Calculated properties

When Ta5WCo4 in P4/mmm is calculated with HISS, the density of states within about 0.2 eV of the Fermi energy is 0.635 states/eV per atom.

When orthorhombic Mg3Pt3Al2 in #71 (constrained to the Mg3Pt3Zn2 lattice) is calculated with DFT (LDA), the density of states within about 0.2 eV of the Fermi energy is 0.351 states/eV per atom.

We ran DFT-PBEsol on Li3Dy in Fm-3m (on the lattice of Mg3Dy) (remark: doubtful: the run may have ended in a false, metastable or unconverged electronic or spin state) and found that its density of states within about 0.2 eV of the Fermi energy is 5.546 states/eV per atom, its Fermi-surface average of vF is 0.695 10⁵ m/s and its spin polarization around the Fermi energy is -80.11 %.

When tetragonal TiNiCo2 in #123 is calculated with rMS-RPBEl, the density of states within about 0.2 eV of the Fermi energy is 0.544 states/eV per atom, the Fermi-surface average of vF is 3.041 10⁵ m/s, the spin polarization around the Fermi energy is -84.18 % and the largest local spin magnetic moment μ_spin is 1.222 Bohr magnetons.

When monoclinic Cu2In in #12 is calculated with PBEsol+SOC, the density of states within about 0.2 eV of the Fermi energy is 0.250 states/eV per atom.

We ran DFT-HSE06 on L10 TiRh (biaxially strained by +1% in the (001) plane) and found that its density of states within about 0.2 eV of the Fermi energy is 0.767 states/eV per atom and its Fermi-surface average of vF is 5.396 10⁵ m/s.

We ran MS-PBEl on tetragonal Nb3Fe2Cu in #123 and found that its density of states within about 0.2 eV of the Fermi energy is 0.860 states/eV per atom, its spin polarization around the Fermi energy is 36.61 % and its largest local spin magnetic moment μ_spin is 1.470 Bohr magnetons.

We ran DFT-PBEsol on SrPbZnSb2 in Cmc21 (on the lattice of SrSnZnSb2) and found that its density of states within about 0.2 eV of the Fermi energy is 0.114 states/eV per atom.

We ran DFT-PBEsol on monoclinic NbTa4Mo in #12 and found that its density of states within about 0.2 eV of the Fermi energy is 1.043 states/eV per atom, its arithmetic mean of the Voigt and Reuss shear moduli is 63.50 GPa, its modulus of elasticity (Hill average) is 173.2 GPa, its Hill-averaged Poisson ratio is 0.364, its longitudinal acoustic velocity (polycrystalline average) is 4.500 km s⁻¹ and its polycrystalline shear wave velocity is 2.080 km s⁻¹.

When Nb5V2 in I4/mmm is calculated with LAK, the density of states within about 0.2 eV of the Fermi energy is 1.433 states/eV per atom.

We ran AM05 on hexagonal Ir6Ge2Si in #189 (constrained to the Ni6Ge2Si lattice) and found that its density of states within about 0.2 eV of the Fermi energy is 0.943 states/eV per atom.

We ran DFT-r2SCAN on tetragonal SrTiNiAs2 in #119 and found that its density of states within about 0.2 eV of the Fermi energy is 0.181 states/eV per atom, its arithmetic mean of the Voigt and Reuss shear moduli is 30.03 GPa, its modulus of elasticity (Hill average) is 78.93 GPa, its C11 is 132.4 GPa, its C12 is 47.98 GPa and its C13 is 48.15 GPa.

When Ce4CuIn3 in P4/mmm is calculated with optPBE-vdW, the density of states within about 0.2 eV of the Fermi energy is 2.985 states/eV per atom.

We ran DFT-PBEsol on BaEuCu2Se2F2 in P4mm (+2% biaxial strain in the (001) plane, other dimensions held) and found that its density of states within about 0.2 eV of the Fermi energy is 1.121 states/eV per atom, its spin polarization around the Fermi energy is 99.28 %, its largest local spin magnetic moment μ_spin is 6.634 Bohr magnetons, its total energy per atom referenced to zero strain is 5.960 meV atom⁻¹ and its mean biaxial stress (tension positive) is 2.813 GPa.

We ran DFT-HSE06 on hexagonal CaAuBi in #186 (biaxially strained by +3% in the (0001) plane) and found that its density of states within about 0.2 eV of the Fermi energy is 0.052 states/eV per atom.

We ran rVV10 on cubic BaSrTiRuO6 in #216 and found that its density of states within about 0.2 eV of the Fermi energy is 0.234 states/eV per atom, its spin polarization around the Fermi energy is -88.85 % and its largest local spin magnetic moment μ_spin is 1.381 Bohr magnetons.

When MnP-type WP in Pnma is calculated with rSCAN, the density of states within about 0.2 eV of the Fermi energy is 0.401 states/eV per atom.

We ran DFT-PBEsol on tetragonal Sc2NiAg in #123 and found that its density of states within about 0.2 eV of the Fermi energy is 0.740 states/eV per atom and its Fermi-surface average of vF is 4.803 10⁵ m/s.

When orthorhombic Mg5Pd3 in #65 is calculated with DFT-r2SCAN, the density of states within about 0.2 eV of the Fermi energy is 0.353 states/eV per atom.

When cubic cuprous oxide (Cu2O) in #225 is calculated with AM05, the density of states within about 0.2 eV of the Fermi energy is 1.385 states/eV per atom and the Fermi-surface average of vF is 1.120 10⁵ m/s.

When tetragonal La2Ir3GaSi4 in #115 is calculated with DFT-PBEsol, the density of states within about 0.2 eV of the Fermi energy is 0.642 states/eV per atom.

When orthorhombic AgAu2Pb in #36 (ε_biax = -2.25% in the (100) plane, all other strains zero) is calculated with DFT-r2SCAN (remark: doubtful), the density of states within about 0.2 eV of the Fermi energy is 0.340 states/eV per atom.

When tetragonal YCu2Sn2 in #129 (biaxially strained by +1% in the (001) plane) is calculated with DFT (LDA) (remark: doubtful), the density of states within about 0.2 eV of the Fermi energy is 0.320 states/eV per atom.

We ran DFT (LDA) on cubic LaHg2Cd in #225 (constrained to the LaHg2Tl lattice) (remark: doubtful) and found that its density of states within about 0.2 eV of the Fermi energy is 0.380 states/eV per atom and its Fermi-surface average of vF is 9.747 10⁵ m/s.

We ran SCAN+rVV10 on rhombohedral Mg4RhPd2Ag in #166 (constrained to the Mg4RhNi2Ag lattice) and found that its density of states within about 0.2 eV of the Fermi energy is 0.405 states/eV per atom.

We ran WC on rhombohedral CaYSe2 in #166 (biaxially strained by +4.5% in the (0001) plane) and found that its density of states within about 0.2 eV of the Fermi energy is 0.456 states/eV per atom and its Fermi-surface average of vF is 5.328 10⁵ m/s.

When monoclinic NiNb2S4Se2 in #12 (shear strain of +2.4% between the [001] and [010] directions) is calculated with r2SCAN+rVV10, the density of states within about 0.2 eV of the Fermi energy is 0.174 states/eV per atom.

When Heusler NbCo2Al in Fm-3m (-1.5% uniaxial strain along [001], other dimensions held) is calculated with DFT (LDA), the density of states within about 0.2 eV of the Fermi energy is 0.769 states/eV per atom, the Fermi-surface average of vF is 2.266 10⁵ m/s, the spin polarization around the Fermi energy is 2.69 % and the largest local spin magnetic moment μ_spin is 0.790 Bohr magnetons. Measurements on unstrained NbCo2Al (Fm-3m) find an ordered moment of 0.67 μB (for Co).

When rhombohedral Ca2Rh3Pt in #166 is calculated with PBEsol+SOC, the density of states within about 0.2 eV of the Fermi energy is 0.843 states/eV per atom.

We ran DFT-PBEsol on tetragonal Pd4Si in #129 and found that its density of states within about 0.2 eV of the Fermi energy is 0.391 states/eV per atom.

We ran rev-vdW-DF2 on Nb2VSe4Te2 in P3m1 and found that its density of states within about 0.2 eV of the Fermi energy is 0.884 states/eV per atom, its spin polarization around the Fermi energy is 1.62 % and its largest local spin magnetic moment μ_spin is 0.819 Bohr magnetons.

We ran BEEF-vdW on UPt2Sn in P63/mmc (+2.4% biaxial strain in the (0001) plane) and found that its density of states within about 0.2 eV of the Fermi energy is 1.247 states/eV per atom, its spin polarization around the Fermi energy is 36.85 % and its largest local spin magnetic moment μ_spin is 2.166 Bohr magnetons.